Calculated properties

LDA gives Al₄C₂Sn in R3m (P = 2 GPa) a mean atomic volume of 14.7 Å³/atom.
PBE gives MgZnTe2 in P3m1 a lowest ω_opt(Γ) (< 0 if imaginary) of 40.38 1/cm.
PET-OMAD-S (machine-learned potential) gives Ge₂HfPd₂Pt in P2/m (remark: without LO-TO splitting) a maximum zone-center phonon frequency (no LO-TO splitting) of 222 1/cm.
PBE gives MoO₉W₂ in P3̄m1 ([0001] axis strained uniaxially by -0.8%) (remark: doubtful: the gap is so narrow that the bands may be inverted) an electron effective mass m* of 0.21 mₑ.
PBE predicts that N₅Sc₄Y in C2/m has a shortest Y–neighbor distance in the first coordination shell of 2.363 Å and a maximum first-shell Y–neighbour separation r_max of 2.365 Å.
PBEsol gives ceria (CeO₂) in Fm3̄m a hole conductivity effective mass (directional harmonic mean) of 1.348 mₑ, an arithmetic mean of the Voigt and Reuss shear moduli of 80.76 GPa, a VRH Young's modulus of 212.6 GPa, a second-order elastic constant C11 of 358.1 GPa and a second-order elastic constant C12 of 110.5 GPa. In the lab, it shows a shear modulus of 82.7 GPa (cubic fluorite, ceramic, ultrasonic shear sound speed and XRD density), a Young's modulus of 215 GPa (polycrystal, nanoindentation), a C11 of 403 GPa (fluorite, single crystal, 298 K) and a C12 of 105 GPa (Brillouin scattering).
r2SCAN predicts that rhombohedral AlBiO₃ in R3c (-0.75% equibiaxial strain in (0001)) has a lattice constant a of 5.329 Å, a unit-cell parameter c of 13.36 Å, a density of 8.610 g cm⁻³, an avg. NN distance r_NN of 1.956 Å, a shortest Bi–neighbor distance in the first coordination shell of 2.310 Å and a maximum first-shell Bi–neighbour separation r_max of 2.507 Å. Experiment gives unstrained AlBiO3 (perovskite, R3c) a density of 8.201 g/cm³ (from unit-cell volume). Experiment gives unstrained AlBiO3 (trigonal, R3c) a = 5.375, c = 13.393 Å.
PBE predicts that Fe7Ni in Im-3m (-0.8% biaxial strain in the (111) plane) has a mean atomic volume of 11.6 Å³/atom.